DFT results

| Crystal | Space group | Case | experiment | Method | Result |
|---|---|---|---|---|---|
| vacancy-ordered double perovskite Cs2SnCl6 | Fm-3m | (111) surface, 12.4 Å film | - | LDA | ionisation energy 7.0 eV |
| ordered Ga0.25Al0.75N | No. 156 | - | - | PBEsol | unit-cell parameter a 3.130 Å; lattice parameter c 10.08 Å; crystallographic density D_x 4.013 g/cc; nearest-neighbor distance averaged over all atoms 1.902 Å; shortest interatomic distance d_min 1.897 Å |
| CdI2-type Te2V | - | - | - | LDA | DOS within ~0.2 eV of E_F 0.840 states/eV per atom; mean Fermi velocity ⟨v_F⟩ 2.516 10⁵ m/s; degree of spin polarisation around E_F 11.63 %; maximum atom-resolved spin moment 0.740 μ_B |
| As4P | No. 8 | Ge atom occupying an As lattice site (site 3 of 8), substitution level 1/24 | - | PBE+D3(BJ) | unit-cell parameter a 13.47 Å; b 3.708 Å; lattice parameter c 9.171 Å; mean distance between the dopant and its 3 nearest neighbours 2.530 Å; volume change per atom -0.361 % |
| MoO8TiV2 | No. 2 | - | - | RPBE | magnetic moment per atom 0.3 μ_B/atom |
| Ge3O8Zr | No. 47 | neutral O vacancy defect (site 1 of 4), 36-atom simulation cell, with respect to the elemental phases | - | PBEsol | defect formation energy 4.7 eV |
| zincblende GaP(110) slab | - | thickness t = 9.6 Å | ionisation energy = 6.01 eV ((110) face) | rSCAN | ionisation energy 5.7 eV |
| Ge2HfO8Sn | No. 82 | - | - | PBEsol | cell volume per atom 10 A^3/atom |